Computed values

The (1 0 0) surface plane of RbNiFeAs2 (I-4m2, #119) (7.6 Å thick film) was studied in DFT (LDA) (remark: doubtful), where its work function equals 3.93 eV. Within DFT-PBE, the (001) surface of Sn2GeSi (C2/m) (15.0 Å film, hydrogen-capped) is found to have an ionisation energy of 4.44 eV. YV6Sn6 (P6/mmm, #191) was studied in DFT-PBEsol, where its volume equals 18.2 Å³ per atom. The (0 1 0) surface plane of orthorhombic NiGe (Pnma, #62) (7.0 Å thick film) was studied in DFT-PBE, where its surface energy γ equals 1.41 J/m2. The (0 0 1) surface plane of TiTa2Si6 (C222, #21) (19.7 Å thick film) was studied in DFT-PBE, where its calculated band gap E_g equals 0.00 eV. Within HSE06@PBE, BaSiN2 (Cmce, #64) is found to have a calculated band gap E_g of 4.18 eV. In experiments on it, the optical gap is 4.1 eV (roughly, at an unstated temperature). Within DFT-PBE, the (0 0 1) surface plane of rock-salt HfN (Fm-3m, #225) (6.8 Å thick film) is found to have a surface energy γ of 1.41 J/m2. The (11-20) surface plane of CSi3 (P3m1, #156) (5.1 Å thick film) was studied in Tersoff (force field), where its surface energy γ equals 1.07 J/m2. The (1 0 0) surface plane of tetragonal SrTiO3 (I4/mcm, #140) (5.6 Å thick film) was studied in DFT-PBE, where its ionisation energy equals 5.44 eV. As measured, SrTiO3 (cubic perovskite, Pm-3m) has an ionisation energy of 7.5 eV ((001) face, photoelectron spectroscopy). The (010) surface of Ta2WMo3 (Amm2) (9.2 Å film) was studied in DFT-r2SCAN, where its calculated band gap E_g equals 0.00 eV. MoSSe (Pm, #6) was studied in DFT (LDA), where its calculated band gap E_g equals 0.64 eV. In experiments on MoSSe (Janus 1H monolayer, P3m1), the optical gap is 1.75 eV (monolayer, 77 K, photoluminescence). Li2TaSbN4 (C2/m, #12) was studied in DFT (LDA), where its separation of the closest pair of atoms equals 2.080 Å. Within DFT-PBE, a silver-on-ruthenium substitution (AgRu) in LaRu2P2 (I4/mmm, #139) (10% Ag substitution) is found to have a DOS within ~0.4 eV of E_F of 0.518 states/eV per atom. A 2D sheet of ordered In0.5Ga0.5Se0.5Te0.5 (Cm, #8) (layer count 2) was studied in HSE06@PBE, where its ionisation energy equals 5.50 eV. Within DFT-r2SCAN, a lead-on-indium substitution (PbIn) in ordered Al0.5In0.5 (P4/mmm, #123) (sublattice concentration 1/16) (remark: doubtful: the k-mesh, or the interpolation on it, may be too coarse) is found to have a length of lattice vector a of 3.226 Å and a c lattice constant of 4.143 Å. A tin-on-titanium substitution (SnTi) in TiAlO3 (R-3, #148) (sublattice concentration 1/8) was studied in DFT-PBE, where its energy of substitution equals 4.87 eV. Within DFT-PBE, a neutral missing hafnium atom (VHf) (6-fold site) in Hf3Ge2 (P4/mbm, #127) (in the hafnium-rich limit, using a cell of 30 atoms) is found to have an E_form of 3.08 eV. The (0 0 1) surface plane of GeSiN2O (P21, #4) (9.6 Å thick film) was studied in revPBE (remark: doubtful: it includes the strain energy of another functional's geometry), where its surface energy γ equals 1.38 J/m2. Within DFT-r2SCAN, a neutral native nitrogen interstitial (N_i) in NaCl-type GaN (calculated in a cell of 32 atoms) is found to have a cell spin magnetic moment of 1 μB and a highest spin magnetic moment among all atomic sites of 0.113 μB. Within DFT-PBE, ordered Sn0.25Si0.25Ge0.5 (P3m1, #156) is found to have a DOS within ~0.4 eV of E_F of 0.110 states/eV per atom. Within DFT-PBE, a germanium-on-arsenic substitution (GeAs) in a sheet of BAs (sublattice concentration 1/16) (remark: doubtful) is found to have a cell spin magnetic moment of 0.498 μB and a highest spin magnetic moment among all atomic sites of 0.157 μB. Within DFT-PBE, a (001) film of Fe2Ni3 (about 13 Å thick ({110} on the underlying cubic axes)) is found to have a length of lattice vector a of 2.519 Å, a b lattice parameter of 3.531 Å, an average nearest-neighbor distance of 2.462 Å and a z_max − z_min of the atomic positions of 11.22 Å. Within DFT-PBEsol, PrSbTe (P4/nmm, #129) is found to have a length of lattice vector a of 4.306 Å, a c lattice constant of 9.157 Å, a density of 7.635 g/cc, an average nearest-neighbor distance of 3.120 Å and a separation of the closest pair of atoms of 3.045 Å. Within PET-OMat-S (machine-learned potential), YRh2Si2 (I4/mmm, #139) is found to have a volume of 16.5 Å³ per atom.